At the WC level, LiVC2O6 in R-3 shows a theoretical bandgap of 0.00 eV.
At the HSE06@PBE level, NaSb in P21/c shows a theoretical Eg^dir of 1.006 eV. Experimentally, it has a band gap of 0.82 eV.
At the SCAN level, RhNiAgAl3 in Amm2 (remark: doubtful: it includes the strain energy of another functional's geometry) shows a formation energy of -0.70 eV atom⁻¹.
At the r2SCAN level, trigonal ZnO (zinc monoxide) in P3m1 (+3.6% biaxial strain in the (0001) plane) shows a threshold energy for strong absorption (10 per micrometer) of 2.942 eV, a reflectance R at λ = 589 nm of 12.79 %, a refractive index at 589 nm of 2.056, an extinction coefficient k at 589 nm of 0.303, a refractive index at 193 nm of 2.013 and an extinction coefficient k at 193 nm of 0.486. Experiment gives unstrained ZnO (zincite, P63mc) a refractive index of 2.008 (at 589 nm).
According to SevenNet-l3i5 (machine-learned potential), trigonal CaPbSeO₆ in P312 has a second-order elastic constant C44 of 32.08 GPa, a Poisson's ratio νH in the Hill approximation of 0.311, a longitudinal wave speed cL in a polycrystal of 5.000 km/s, a polycrystalline transverse sound velocity of 2.618 km/s and a Debye characteristic temperature from elastic data of 362.7 K.
According to r²SCAN+SOC, Y2TiN3 in Cmmm has a V/N of 13.0 Å^3/atom.
According to Stillinger-Weber (force field), monoclinic ordered Cd₀.₅Hg₀.₅S₀.₇₅Se₀.₂₅ in Pm (-0.75% biaxial strain in the (010) plane) has an energy difference ΔE with respect to the unstrained lattice of 1.047 meV per atom and a mean biaxial stress (tension positive) of -0.874 GPa.
According to PBEsol, monoclinic Ni₄Au₃In₃ in P2/m has a formation energy of -0.08 eV atom⁻¹.
According to HSE06+D3, monoclinic Cu₃ScAl₂Se₆ in C2 has a density ρ of 4.728 g/cc, a mean nearest-neighbour (NN) spacing of 2.448 Å, a cell parameter a of 12.34 Å, a lattice parameter b of 5.714 Å, a cell parameter along the c axis of 7.930 Å and a lattice parameter β (conventional cell) of 106.5 °.
According to v2-sregTM, orthorhombic Pd₃S in Cmcm (-3% uniaxial strain along [100]) has a density of electronic states g(E) within roughly 0.2 eV on either side of the Fermi level of 0.369 states/eV per atom.
At the HSE06 level, tetragonal AgZnTe₂ in I4̄2d (+1.5% uniaxial strain along [110]) shows a density of electronic states g(E) within roughly 0.2 eV on either side of the Fermi level of 0.567 states/eV per atom.
At the SevenNet-0 (machine-learned potential) level, orthorhombic NbWMo₄ in Cmmm shows a G_Hill of 25.85 GPa, an E_VRH of 74.95 GPa, a Poisson's ratio νH in the Hill approximation of 0.450, a longitudinal wave speed cL in a polycrystal of 5.049 km/s, a polycrystalline transverse sound velocity of 1.522 km/s and a Debye characteristic temperature from elastic data of 203.3 K.
At the r²SCAN+rVV10 level, Sn4Zn4Te3Se5 in Cmm2 (Cmm2 order with 58% unlike pairs) shows a V/N of 28.3 Å^3/atom.
According to SevenNet-l3i5 (machine-learned potential), NiCu4Al2 in R-3m (+2.4% uniaxial strain along [11-20], other dimensions held) has an energy difference ΔE with respect to the unstrained lattice of 4.156 meV per atom and a uniaxial stress (+ tensile, − compressive) of 4.220 GPa.
At the r2SCAN level, monoclinic Cu₂ZnSi₂ in C2/m (-1% biaxial strain in the (001) plane) shows a cell parameter a of 5.095 Å, a lattice parameter b of 6.332 Å, a cell parameter along the c axis of 4.626 Å, a density ρ of 5.718 g/cc, a mean nearest-neighbour (NN) spacing of 2.388 Å and a shortest Cu–neighbor distance in the first coordination shell of 2.359 Å.
At the vdW-DF level, orthorhombic Ni₄P₂O₉ in Pnma (remark: doubtful: it includes the strain energy of another functional's geometry) shows a formation energy of -1.40 eV atom⁻¹.
At the r²SCAN+rVV10 level, Rh5Ni in Cmmm (on the lattice of Rh5Pt) shows a density of electronic states g(E) within roughly 0.2 eV on either side of the Fermi level of 1.226 states/eV per atom, a spin polarization ratio near the Fermi energy of -3.53 % and a largest single-site spin moment (m_max) of 1.014 Bohr magnetons.
At the PBEsol level, hexagonal VNi₇ in P6̄m2 shows a density ρ of 9.085 g/cc, a mean nearest-neighbour (NN) spacing of 2.452 Å, a cell parameter a of 4.939 Å, a cell parameter along the c axis of 3.996 Å and a V-site bond length averaged over the 12 nearest neighbours of 2.465 Å.
At the TASK level, Lu2TaNbO8 in P2 (on the lattice of Gd2TaNbO8) shows a theoretical Eg^dir of 4.671 eV.
At the r²SCANh level, monoclinic Au₂MgSiS₃Se in Cm shows a threshold energy for strong absorption (10 per micrometer) of 2.901 eV, a reflectance R at λ = 589 nm of 22.29 %, a refractive index at 589 nm of 2.788, an extinction coefficient k at 589 nm of 0.000, a refractive index at 193 nm of 2.192 and an extinction coefficient k at 193 nm of 1.576.
According to PBEsol, Ruddlesden–Popper Sr3Ti2O7 in I4/mmm (+0.75% biaxial strain in the (100) plane) has a theoretical Eg^dir of 2.159 eV.
At the PBEsol level, monoclinic CsTiSe₂ in C2/c (-3% biaxial strain in the (100) plane, other dimensions held) shows a largest single-site spin moment (m_max) of 0.812 Bohr magnetons, an energy difference ΔE with respect to the unstrained lattice of 10.42 meV per atom and a mean biaxial stress (tension positive) of -1.631 GPa.
At the PBEsol level, Hf2IrSi2 in C2/m (at 4 GPa) shows a V/N of 15.9 Å^3/atom.
At the r²SCAN+D3(BJ) level, C4H8I4Sn in P-421c (at 1.5 GPa) shows a V/N of 16.9 Å^3/atom. Measurements on C4H8I4Sn (P-421c) at ambient pressure find a volume of 19.25 Å³/atom (298 K, diffraction).
According to PET-OMAD-S (machine-learned potential), orthorhombic CuInSn in Fmm2 has a bulk modulus K of 64 GPa.
According to HSE06, zircon-type scandium orthovanadate in I4₁/amd (+1% biaxial strain in the (001) plane) has a lattice strain perpendicular to the (001) planes of -0.666 %.
At the HSE06 level, AgRu in Pm-3m (remark: doubtful: it includes the strain energy of another functional's geometry) shows a formation energy of 1.08 eV atom⁻¹.
At the r2SCAN level, tetragonal Zn₂SiTe₄ in I4̄2m shows a formation energy of -0.36 eV atom⁻¹.
According to PET-OMat-S (machine-learned potential), Hf3IrAu2Al3 in P-62m (at 12 GPa) has a V/N of 16.8 Å^3/atom.
At the r2SCAN level, trigonal Sn₃Ni₂ in P3̄m1 shows a V/N of 18.9 Å^3/atom.
According to r²SCAN+D3(BJ), triclinic C₂₈H₂₄N₂O₄S₄ in P1̄ has a cell parameter a of 4.725 Å, a lattice parameter b of 11.02 Å, a cell parameter along the c axis of 12.61 Å, a density ρ of 1.546 g/cc, a mean nearest-neighbour (NN) spacing of 1.202 Å and a shortest H–neighbor distance in the first coordination shell of 1.079 Å.
According to r2SCAN, orthorhombic CdHg₂Te₃ in F222 has a density of electronic states g(E) within roughly 0.2 eV on either side of the Fermi level of 0.385 states/eV per atom.